Simulation summary

cubic BaZrO3 (Pm-3m); DFT (PBEsol); computed band gap E_g 3.13 eV; vs experiment: band gap = 5.1 eV (powder, UV-vis diffuse reflectance)
SnO2 (P3221); GW (G0W0@PBE); computed band gap E_g 3.21 eV; vs experiment: SnO2 (P42/mnm): band gap = 3.54 eV
MoReTe4 (P-6m2), P = 1.5 GPa; PBE+D3(BJ); density of electronic states g(E) within roughly 0.2 eV on either side of the Fermi level 0.588 states/eV per atom; spin polarization near the Fermi level 11.82 %; highest spin magnetic moment among all atomic sites 0.244 μB
MgCaZnO3 (P3m1); PBE0; computed band gap E_g 4.14 eV
Ga2Al3BN6 (Cm); PET-MAD-S 1.6 (machine-learned potential); volume 9.9 Å3/atom
Ag3Cd3Sn2 (Pmm2); DFT (PBEsol); formation enthalpy 0.02 eV per atom
W3MoS8 (P-6m2), -0.5% uniaxial strain along [1-100]; PBE+D3(BJ); strain-induced change in total energy 0.322 meV/atom; uniaxial normal stress (compression negative) -1.189 GPa
Mn3S4 (Fd-3m); DFT (PBE); volume 17.7 Å3/atom